Calculated properties

- ThSi2-type BaGe2, based on the r2SCAN crystal structure: HISS theoretical energy band gap 0.00 eV [experiment: BaGe2 (orthorhombic, Pnma): band gap = 1.0 eV]
- orthorhombic CrB: r²SCAN0 V/N 9.8 A^3/atom [experiment: volume = 8.55 Å³/atom (diffraction)]
- lanthanum nickel carbide (LaNiC2) [#38]: rVV10 cell parameter a 4.026 Å, cell parameter along the b axis 4.586 Å, lattice parameter c 6.216 Å [experiment: a = 3.957, b = 4.561, c = 6.199 Å (orthorhombic CeNiC2 type, 300 K, neutron powder diffraction, on the paper's own axes)]
- cubic NbN: OFR2 cell parameter a 4.401 Å [experiment: a = 4.377 Å (B1)]
- pyrite-type MnSe2: RPBE cell parameter a 6.471 Å [experiment: a = 6.43 Å (cubic)]
- B1 CaO: r2SCAN optical permittivity ε_opt 3.52 [experiment: electronic permittivity = 3.4 (from n squared)]
- Co2MnSn [Fm-3m]: LAK magnetic moment per atom 1.49 μB/atom [experiment: saturation moment per atom = 1.27 μB (saturation magnetisation)]
- lanthanum osmium antimonide (LaOs4Sb12) [#204]: MS2 magnetic moment per atom 0.00 μB/atom